{"compound": "Al2 N3 Sc1", "space_group": "P3m1", "system": "ε_[1-100] = +1.5%, uniaxial", "method": "AM05", "harmonic mean of the directional hole effective masses [m_0]": 2.132}
{"compound": "TiO2(B)", "space_group": "C2/m", "experimental value": "TiO2 (anatase, I41/amd): hole mass 0.8 m_e", "method": "GLLB-SC", "harmonic mean of the directional hole effective masses [m_0]": 3.714}
{"compound": "O9 Pb3 Sn1 Ti2", "space_group": "Pm", "system": "+0.75% (001) biaxial strain", "method": "LAK", "harmonic mean of the directional hole effective masses [m_0]": 0.687, "energy difference ΔE with respect to the unstrained lattice [meV per atom]": 0.865, "mean biaxial stress (tension positive) [GPa]": 1.616}
{"compound": "O6 Si2 Ti1", "space_group": "C222", "system": "+2.4% (100) biaxial strain", "method": "GLLB-SC", "remark": "doubtful", "harmonic mean of the directional hole effective masses [m_0]": 2.728}
{"compound": "Pb4 S1 Se2 Te1", "space_group": "Cm", "system": "+1.5% biaxial strain in (100), no Poisson relaxation", "method": "DFT (PBEsol)", "remark": "doubtful", "harmonic mean of the directional hole effective masses [m_0]": 0.122}
{"compound": "Be1 P2 Sc2 Te1", "space_group": "P-6m2", "method": "DFT (PBEsol)", "remark": "doubtful: the gap is so narrow that the bands may be inverted", "harmonic mean of the directional hole effective masses [m_0]": 0.236}
{"compound": "Ge2 O6 Sc1 Ta1", "space_group": "Fm-3m", "system": "external pressure of 4.5 GPa", "method": "DFT (PBEsol)", "remark": "doubtful", "harmonic mean of the directional hole effective masses [m_0]": 1.531}
{"compound": "Al1 B1 N2", "space_group": "P3m1", "system": "+2% (0001) biaxial strain", "method": "DFT-LDA", "harmonic mean of the directional hole effective masses [m_0]": 0.829}
{"compound": "Al5 N6 Sc1", "space_group": "R3", "method": "GLLB-SC", "harmonic mean of the directional hole effective masses [m_0]": 0.870}
{"compound": "wurtzite ZnS", "space_group": "P6_3mc", "system": "+1.5% biaxial strain in (10-10), no Poisson relaxation", "experimental value": "unstrained ZnS (P63mc): hole mass 0.49 m_e (in the basal plane, top)", "method": "PBEsol+D3", "harmonic mean of the directional hole effective masses [m_0]": 0.452, "energy difference ΔE with respect to the unstrained lattice [meV per atom]": 4.854, "mean biaxial stress (tension positive) [GPa]": 2.867}
{"compound": "Ba1 Cu1 F1 Te1", "space_group": "P4/nmm", "method": "WC", "harmonic mean of the directional hole effective masses [m_0]": 0.497}
{"compound": "Ga2 In1 N3", "space_group": "R3", "system": "ε_[0001] = +0.8%, uniaxial", "method": "DFT (PBEsol)", "harmonic mean of the directional hole effective masses [m_0]": 0.271, "energy difference ΔE with respect to the unstrained lattice [meV per atom]": 0.656, "axial stress under uniaxial loading (tensile positive) [GPa]": 2.186}
{"compound": "α-Bi2SeO5", "space_group": "Aem2", "method": "DFT-LDA", "harmonic mean of the directional hole effective masses [m_0]": 1.890}
{"compound": "ordered AlP0.75As0.25", "space_group": "I-42m", "system": "+1% biaxial strain in (001), no Poisson relaxation", "method": "DFT (PBEsol)", "harmonic mean of the directional hole effective masses [m_0]": 0.344, "energy difference ΔE with respect to the unstrained lattice [meV per atom]": 2.300, "mean biaxial stress (tension positive) [GPa]": 1.785}
{"compound": "defect chalcopyrite ZnGa2Te4", "method": "DFT (PBEsol)", "harmonic mean of the directional hole effective masses [m_0]": 0.190}
{"compound": "Al2 Ga1 In1 N4", "space_group": "P3m1", "system": "+2% (11-20) biaxial strain", "method": "DFT (PBEsol)", "harmonic mean of the directional hole effective masses [m_0]": 0.665, "energy difference ΔE with respect to the unstrained lattice [meV per atom]": 10.14, "mean biaxial stress (tension positive) [GPa]": 7.026}
{"compound": "Pb2SnHfO6", "space_group": "R3m", "system": "-3% uniaxial strain along [11-20]", "method": "DFT (PBE)", "remark": "doubtful", "harmonic mean of the directional hole effective masses [m_0]": 0.949}
{"compound": "cubic SrSnO3", "method": "DFT (r2SCAN)", "remark": "doubtful", "harmonic mean of the directional hole effective masses [m_0]": 1.067}
{"compound": "MgGeO3", "space_group": "Cm", "system": "-0.5% uniaxial strain along [100]", "method": "DFT (PBEsol)", "remark": "doubtful", "harmonic mean of the directional hole effective masses [m_0]": 3.974}
{"compound": "ordered Sr0.75Ca0.25Se", "space_group": "Cmmm", "method": "DFT (PBEsol)", "harmonic mean of the directional hole effective masses [m_0]": 0.406}
{"compound": "H3 Lu1 O3", "space_group": "P6_3", "system": "+3% (11-20) biaxial strain", "method": "DFT (PBE)", "harmonic mean of the directional hole effective masses [m_0]": 1.097}
{"compound": "Co4 In1 Li1 Se8", "space_group": "F-43m", "method": "DFT (r2SCAN)", "harmonic mean of the directional hole effective masses [m_0]": 0.565, "G_Hill [GPa]": 36.79, "aggregate Young's modulus Y (VRH) [GPa]": 95.39, "elastic stiffness constant C11 [GPa]": 110.9, "elastic stiffness constant C12 [GPa]": 61.77}
{"compound": "InGaP2", "space_group": "P-4m2", "method": "DFT-LDA", "harmonic mean of the directional hole effective masses [m_0]": 0.157}
{"compound": "Ag2 C1 O3", "space_group": "C2/m", "system": "using the Na2CO3 cell parameters", "method": "mBJ", "remark": "doubtful", "harmonic mean of the directional hole effective masses [m_0]": 2.453}
{"compound": "Ge1 O6 Si1 Sn2", "space_group": "R3", "method": "DFT (PBE)", "harmonic mean of the directional hole effective masses [m_0]": 0.496}
{"compound": "C1 O4 Si1", "space_group": "Cmmm", "method": "r2SCAN+rVV10", "harmonic mean of the directional hole effective masses [m_0]": 1.667}
{"compound": "Al1 B3 N2 P2", "space_group": "R3m", "system": "external pressure of 3 GPa", "method": "DFT (PBE)", "harmonic mean of the directional hole effective masses [m_0]": 0.409}
{"compound": "TiSnS2Se2", "space_group": "P3m1", "system": "on the lattice of HfSnS2Se2", "method": "DFT (r2SCAN)", "harmonic mean of the directional hole effective masses [m_0]": 0.240}
{"compound": "ZrSiC2", "space_group": "P63mc", "method": "RPBE", "harmonic mean of the directional hole effective masses [m_0]": 0.235}
{"compound": "ordered InSe0.75S0.25", "space_group": "R3m", "system": "-1.6% (0001) biaxial strain", "method": "PBE+D3(BJ)", "harmonic mean of the directional hole effective masses [m_0]": 0.162, "mean biaxial stress (tension positive) [GPa]": -1.257}
{"compound": "Ge5 Hf1 N8", "space_group": "Pm", "method": "revPBE", "remark": "doubtful", "harmonic mean of the directional hole effective masses [m_0]": 1.766}
{"compound": "Cs2 Te3", "space_group": "Cmc2_1", "method": "DFT (r2SCAN)", "harmonic mean of the directional hole effective masses [m_0]": 1.279}